First-principles data

Within PBE, GaIn3Sb4 in No. 215 (remark: doubtful; without LO-TO splitting) is found to have a highest zone-center phonon frequency of 176 cm⁻¹.

Within PET-MAD-S 1.6+D3(BJ) (machine-learned potential), rhombohedral Al4C3 in No. 166 (+4.5% (0001) biaxial strain) (remark: without LO-TO splitting) is found to have a highest zone-center phonon frequency of 886 cm⁻¹. Experiment gives Al4C3 (R-3m) a highest zone-centre phonon of 864 cm⁻¹ (the highest of six Raman-active modes, at room temperature, by Raman spectroscopy, on a powder).

Within vdW-DF-cx, LuMg in No. 221 (remark: without LO-TO splitting) is found to have a highest zone-center phonon frequency of 230 cm⁻¹.

BTaC2 in P63mc was studied in PET-OMat-S (machine-learned potential) (remark: without LO-TO splitting), where its highest zone-center phonon frequency equals 837 cm⁻¹.

Zr2Si3C5 in R3m was studied in MACE-MPA-0 (machine-learned potential) (remark: without LO-TO splitting), where its highest zone-center phonon frequency equals 752 cm⁻¹.

MgTe2Zn in No. 160 was studied in PBE (remark: without LO-TO splitting), where its highest zone-center phonon frequency equals 253 cm⁻¹.

ZrC in Fm-3m (on the lattice of TaC) was studied in PBEsol (remark: without LO-TO splitting), where its highest zone-center phonon frequency equals 576 cm⁻¹.

Within PBEsol, NbP in No. 109 (P = 4 GPa) (remark: without LO-TO splitting) is found to have a highest zone-center phonon frequency of 401 cm⁻¹. When NbP (non-centrosymmetric body-centred tetragonal (NbAs type), I41md) at ambient pressure is measured, the highest zone-centre phonon is 389.2 cm⁻¹ (single crystal, 300 K, polarized micro-Raman).

Pb2HfTiO6 in P4mm (started as P4mm) was studied in PBE (remark: without LO-TO splitting), where its highest zone-center phonon frequency equals 747 cm⁻¹.

Ge4Si7Sn3 in No. 8 was studied in PET-OMat-S (machine-learned potential) (remark: without LO-TO splitting), where its highest zone-center phonon frequency equals 459 cm⁻¹.

rock-salt ClNa in No. 225 was studied in r²SCAN+D3(BJ)-ATM (remark: without LO-TO splitting), where its highest zone-center phonon frequency equals 183 cm⁻¹. As measured, ClNa (Fm-3m) has a highest zone-centre phonon of 164 cm⁻¹ (film, far-infrared transmission).

Within PET-OMAD-S (machine-learned potential), a sheet of ZrCl (remark: without LO-TO splitting) is found to have a highest zone-center phonon frequency of 299 cm⁻¹.

Within RPBE, alpha-Sn in No. 227 (remark: without LO-TO splitting) is found to have a highest zone-center phonon frequency of 171 cm⁻¹. As measured, Sn (alpha (diamond cubic), Fd-3m) has a highest zone-centre phonon of 196.7 cm⁻¹ (film, 300 K, Raman mapping).

SnPtS4 in P-3m1 was studied in r²SCAN+rVV10 (remark: without LO-TO splitting), where its highest zone-center phonon frequency equals 363 cm⁻¹.

BaCd3Te4 in Pm-3m was studied in PBE (remark: without LO-TO splitting), where its highest zone-center phonon frequency equals 172 cm⁻¹.

LiNbO3-type MgO3Si was studied in MACE-MPA-0 (machine-learned potential) (remark: without LO-TO splitting), where its highest zone-center phonon frequency equals 823 cm⁻¹. Experiment gives MgO3Si (R-3) a highest zone-centre phonon of 802 cm⁻¹ (powder, 293 K, Raman spectroscopy).

Within PBEsol, GaO3Sc in No. 155 (remark: without LO-TO splitting) is found to have a highest zone-center phonon frequency of 648 cm⁻¹.

cubic perovskite AlLaO3 (+2.25% (001) biaxial strain) was studied in BLYP+D4 (remark: without LO-TO splitting), where its highest zone-center phonon frequency equals 701 cm⁻¹.

HgMgO2 in No. 31 was studied in SevenNet-0 (machine-learned potential) (remark: without LO-TO splitting), where its highest zone-center phonon frequency equals 518 cm⁻¹.

Within PBE, ferroelectric LiTaO3 in R3c (+2.4% biaxial strain in the (0001) plane) (remark: without LO-TO splitting) is found to have a highest zone-center phonon frequency of 878 cm⁻¹.

WNbS2Se2 in P3m1 was studied in rev-vdW-DF2 (remark: without LO-TO splitting), where its highest zone-center phonon frequency equals 391 cm⁻¹.

Within PET-MAD-S 1.6+D3(BJ) (machine-learned potential), SSeSn in No. 164 (+1% (0001) biaxial strain) (remark: without LO-TO splitting) is found to have a highest zone-center phonon frequency of 332 cm⁻¹.

PdTe2 in P-3m1 was studied in PBE (remark: without LO-TO splitting), where its highest zone-center phonon frequency equals 174 cm⁻¹.

MgGeN2 in R-3m (+2% biaxial strain in the (0001) plane, other dimensions held) was studied in vdW-DF-C09 (remark: without LO-TO splitting), where its highest zone-center phonon frequency equals 627 cm⁻¹.

Within PBEsol, AlGaIn2S6 in No. 187 (remark: without LO-TO splitting) is found to have a highest zone-center phonon frequency of 443 cm⁻¹.

AlInN5Sc3 in No. 160 was studied in PET-OMat-S (machine-learned potential) (remark: without LO-TO splitting), where its highest zone-center phonon frequency equals 665 cm⁻¹.

HfS4Zr in No. 119 was studied in PBE (remark: without LO-TO splitting), where its highest zone-center phonon frequency equals 319 cm⁻¹.

Within PBEsol, B11 AgZr (remark: without LO-TO splitting) is found to have a highest zone-center phonon frequency of 213 cm⁻¹.

CoCuFe2 in No. 10 was studied in EAM (force field) (remark: without LO-TO splitting), where its highest zone-center phonon frequency equals 291 cm⁻¹.

GeSi2 in No. 164 (uniaxially strained by +2.4% along [1-100], zero transverse strain) was studied in PBEsol (remark: without LO-TO splitting), where its highest zone-center phonon frequency equals 481 cm⁻¹.

3R-CaSi2 in No. 166 (-2.4% (0001) biaxial strain) was studied in PBE (remark: without LO-TO splitting), where its highest zone-center phonon frequency equals 438 cm⁻¹. Experiment gives unstrained CaSi2 (layered Zintl phase, R-3m) a highest zone-centre phonon of 415 cm⁻¹ (powder, Raman spectroscopy).

Within EAM (force field), Mo2W in No. 69 (+0.75% (001) biaxial strain) (remark: without LO-TO splitting) is found to have a highest zone-center phonon frequency of 255 cm⁻¹.